{"compound": "ZnHg3Se4", "space_group": "I-42m", "method": "DFT (PBEsol)", "energy of formation [eV per atom]": -0.32}
{"compound": "ScTiSi", "space_group": "P4/nmm, no. 129", "method": "DFT (PBEsol)", "resistivity times mean free path, ρλ (in the basal plane) [10⁻¹⁶ Ω m²]": 12.74, "resistivity times mean free path, ρλ (along c) [10⁻¹⁶ Ω m²]": 50.39, "Poisson's ratio (Hill average)": 0.295}
{"compound": "zinc-blende SiGe", "space_group": "F-43m", "system": "+1.2% biaxial strain in the (111) plane", "method": "DFT (PBEsol)", "remark": "without LO-TO splitting", "top optical phonon [cm⁻¹]": 403, "observed": "Si0.5Ge0.5 (diamond-type random alloy, Fd-3m): highest zone-centre phonon 490 cm⁻¹ (film, 300 K, Raman scattering)"}
{"compound": "ordered MgTe0.5Se0.5", "space_group": "P4/mmm, no. 123", "system": "1/1 SL", "method": "PET-OMAD-S+D3(BJ) (machine-learned potential)", "shear modulus (Hill average) [GPa]": 38.77, "Young's modulus (Hill average) [GPa]": 95.94, "Poisson's ratio (Hill average)": 0.237, "longitudinal speed of sound in a polycrystal [km/s]": 4.845, "transverse speed of sound in a polycrystal [km/s]": 2.843, "elastic Debye temperature [K]": 334.4}